With PET-OMAD-S+D3(BJ) (machine-learned potential), we obtain for MoSSe [Cm] an average volume per atom of 17.5 Å3/atom.

Calculations on monoclinic GeSb4SnTe8 [P2/m] with PET-OMat-S (machine-learned potential) yield an average volume per atom of 30.8 Å3/atom.

Calculations on rhombohedral Hg2SeTe [R3m] with DFT (PBEsol) yield an average volume per atom of 31.6 Å3/atom.

With DFT (PBEsol), we obtain for cubic Ni4ZnZr [F-43m] (uniaxial strain ∥ [001]: -0.8%) an average volume per atom of 12.4 Å3/atom.

Calculations on KBBF (BBe2F2KO3) [R32] with MACE-MPA-0 (machine-learned potential) yield an average volume per atom of 12.8 Å3/atom. Experiment gives it a volume of 11.78 Å³/atom (diffraction).

Calculations on trigonal CdSSeZn [P3m1] with DFT (PBE) yield an average volume per atom of 24.8 Å3/atom.

Calculations on CuMn2BiSe4 [Cm] (+1% uniaxial strain along [010]) with DFT (PBEsol) yield an average volume per atom of 24.0 Å3/atom.

With DFT (r2SCAN), we obtain for Si3C5 [P-43m] (-2.25% biaxial strain in the (001) plane) an average volume per atom of 8.9 Å3/atom.